Calculated properties

PBE+U gives Zn4RhFeO7 in P6_3/mmc, hexagonal a volume of 11.9 Å³ per atom. MACE-MPA-0+D3(BJ) (machine-learned potential) predicts that GaAl6P7 in Cm has a volume of 20.2 Å³ per atom. PBE+D3(BJ) predicts that NbW3S7Se in Pm, monoclinic ((001) biaxial strain, ε = +1%) has a volume of 18.2 Å³ per atom. PBEsol predicts that kappa-Co3AlC has a volume of 10.1 Å³ per atom. SevenNet-l3i5 (machine-learned potential) gives CaSn in Cmcm, orthorhombic a volume of 30.8 Å³ per atom. PET-OMat-S (machine-learned potential) predicts that zinc-blende GaN in F-43m (at 1.5 GPa) has a volume of 11.7 Å³ per atom. As measured, GaN (P63mc) at ambient pressure has a volume of 11.52 Å³/atom (diffraction). MACE-MPA-0 (machine-learned potential) predicts that Ir5Sn7 in I4mm, tetragonal (+1.5% [001] uniaxial strain) has a volume of 20.4 Å³ per atom. PBE predicts that MnFePdNi in Pmmm, orthorhombic has a volume of 13.1 Å³ per atom. rSCAN predicts that SrHfO3 (strontium hafnate) in Pm-3m, cubic (under an applied pressure of 20 GPa) has a volume of 12.7 Å³ per atom. PBEsol gives ordered KIn1.5Ga1.5 in R3m, rhombohedral a volume of 24.8 Å³ per atom. rev-vdW-DF2 predicts that ScBN2 in Cm, monoclinic (under an applied pressure of 12 GPa) has a volume of 9.1 Å³ per atom. PET-OMAD-S (machine-learned potential) predicts that HfZr2TiSi4 in Pm, monoclinic ((001) biaxial strain, ε = -1%) has a volume of 16.2 Å³ per atom.